1. nitrosyl fluoride (P212121): HSE06 hybrid DFT computed smallest valence-to-conduction band separation at the same k-point 5.15 eV
2. calcia (I4/m): HSE06 hybrid DFT computed smallest valence-to-conduction band separation at the same k-point 4.27 eV [measured: CaO (phase not stated): smallest direct gap 6.88 eV (2 K, at X)]
3. Be4PTe2I (I-42m): HSE06 hybrid DFT computed smallest valence-to-conduction band separation at the same k-point 2.48 eV, bandgap calculated with spin–orbit coupling (SOC) 2.08 eV
4. CuZn2GaS4 (I-42m): HSE06 hybrid DFT computed smallest valence-to-conduction band separation at the same k-point 2.58 eV, bandgap calculated with spin–orbit coupling (SOC) 2.57 eV, theoretical density 4.18 g/cm³, energy relative to the most stable decomposition products 2 meV per atom
5. aluminium titanate (Pnma): r2SCAN meta-GGA computed smallest valence-to-conduction band separation at the same k-point 3.55 eV
6. Cu2InBS4 (I-4): HSE06 hybrid DFT computed smallest valence-to-conduction band separation at the same k-point 2.50 eV, bandgap calculated with spin–orbit coupling (SOC) 2.45 eV, theoretical density 4.47 g/cm³, energy relative to the most stable decomposition products 23 meV per atom
7. Ca4Ga7AlO16 (Pm): HSE06 hybrid DFT computed smallest valence-to-conduction band separation at the same k-point 5.35 eV, bandgap calculated with spin–orbit coupling (SOC) 5.28 eV
8. Ba9Hg2Te9 (I4/mmm): HSE06 hybrid DFT computed smallest valence-to-conduction band separation at the same k-point 1.92 eV
9. In(OH)2F (Pmn21): HSE06+D3 computed smallest valence-to-conduction band separation at the same k-point 4.92 eV, bandgap calculated with spin–orbit coupling (SOC) 4.88 eV, theoretical density 4.48 g/cm³, energy relative to the most stable decomposition products 27 meV per atom
10. LiCd4Zn6InS12 (P2/m): HSE06 hybrid DFT computed smallest valence-to-conduction band separation at the same k-point 2.42 eV, bandgap calculated with spin–orbit coupling (SOC) 2.42 eV
11. ordered GeTe0.5Se0.5 (P21/m): HSE06 hybrid DFT computed smallest valence-to-conduction band separation at the same k-point 0.55 eV
12. Sr3ONF (Imm2): HSE06 hybrid DFT computed smallest valence-to-conduction band separation at the same k-point 2.63 eV, bandgap calculated with spin–orbit coupling (SOC) 2.50 eV, theoretical density 4.73 g/cm³, energy relative to the most stable decomposition products 19 meV per atom
13. Cs2LiScAs2 (P-4m2): HSE06 hybrid DFT computed smallest valence-to-conduction band separation at the same k-point 2.29 eV
14. yttrium sesquisulfide (R-3c): HSE06 hybrid DFT computed smallest valence-to-conduction band separation at the same k-point 3.70 eV, bandgap calculated with spin–orbit coupling (SOC) 3.42 eV [measured: Y2S3 (monoclinic, P21/m): band gap 2.58 eV]
15. GaAl2N3 (Cmc21): HSE06 hybrid DFT computed smallest valence-to-conduction band separation at the same k-point 4.82 eV [measured: GaAl2N3 (alloy, P63mc): band gap 4.87 eV (film, optical transmittance and reflectance)]
16. KPbCl3 (Pnma): HSE06 hybrid DFT computed smallest valence-to-conduction band separation at the same k-point 3.63 eV
17. La4Ni3O12 (C2/m): HSE06 hybrid DFT computed smallest valence-to-conduction band separation at the same k-point 2.21 eV
18. Cu2V2Mo7S18 (C2/m): HSE06 hybrid DFT computed smallest valence-to-conduction band separation at the same k-point 1.23 eV
19. ordered Hf0.25Zr0.75O2 (P-1): r2SCAN meta-GGA computed smallest valence-to-conduction band separation at the same k-point 4.28 eV
20. Ba3AgTeO6F (P21/m): HSE06 hybrid DFT computed smallest valence-to-conduction band separation at the same k-point 2.53 eV, bandgap calculated with spin–orbit coupling (SOC) 2.51 eV
21. B1 yttrium mononitride: HSE06 hybrid DFT computed smallest valence-to-conduction band separation at the same k-point 1.54 eV, bandgap calculated with spin–orbit coupling (SOC) 1.06 eV, theoretical density 5.87 g/cm³, energy relative to the most stable decomposition products -306 meV per atom [measured: smallest direct gap 1.45 eV (powder, optical absorption edge), band gap 1.5 eV, density 5.87 g/cm³ (cubic)]
22. Ca4MgS5 (I4/m): r2SCAN meta-GGA computed smallest valence-to-conduction band separation at the same k-point 3.45 eV
23. ZnIn2GeN4 (I-42m): HSE06 hybrid DFT computed smallest valence-to-conduction band separation at the same k-point 1.53 eV, bandgap calculated with spin–orbit coupling (SOC) 1.53 eV
24. Ba4La3H17 (R-3): HSE06 hybrid DFT computed smallest valence-to-conduction band separation at the same k-point 3.53 eV, bandgap calculated with spin–orbit coupling (SOC) 3.53 eV